Calculated properties

Crystal	Space group	Case	measured	Method	Remark	Result
Ag3 Ge1	P-6m2, No. 187	(11-20) surface, 7.2 Å thick layer	-	DFT (LDA)	-	work function Φ 4.6 eV
Al1 F3	Pm-3m, No. 221	-	Al1 F3 (R-3c): volume 10.90 Å³/atom (diffraction)	SevenNet-0 (machine-learned potential)	-	mean atomic volume 12 Å³/atom
ordered AlP0.25As0.75	Cm, No. 8	(010) surface, 9.9 Å thick layer	-	DFT (r2SCAN)	-	average nearest-neighbor distance 2.389 Å; slab thickness between the outermost nuclei 8.407 Å; shortest interatomic distance d_min 2.293 Å
ordered Zn0.5Cd0.5Al2O4	F-43m, No. 216	neutral H interstitial, 28-atom supercell, referenced to the pure elements	-	SevenNet-0 (machine-learned potential)	-	E_form 1.8 eV
ordered Ga0.5Al0.5Sb	P3m1, No. 156	(11-20) surface, 11.0 Å thick layer	-	r²SCAN+rVV10	-	E_vac − E_CBM 3.9 eV
Ge3 Si2 Sn1	I-4m2, No. 119	neutral Si vacancy defect, in-plane strain: +1% biaxial, plane: (001), cell size: 54 atoms, μ_i = μ_i(pure element)	-	DFT (r2SCAN)	doubtful	E_form 2.2 eV
As1 In3 P2	P3m1, No. 156	neutral In vacancy defect (next to 1 As and 3 P), 24-atom supercell, referenced to the pure elements	-	DFT-PBE	doubtful: it includes the strain energy of another functional's geometry	E_form 3.4 eV
O3 Sn2 Zn1	P21/m, No. 11	-	-	PBE+D3(BJ)	without LO-TO splitting	maximum zone-center phonon frequency (no LO-TO splitting) 539 cm⁻¹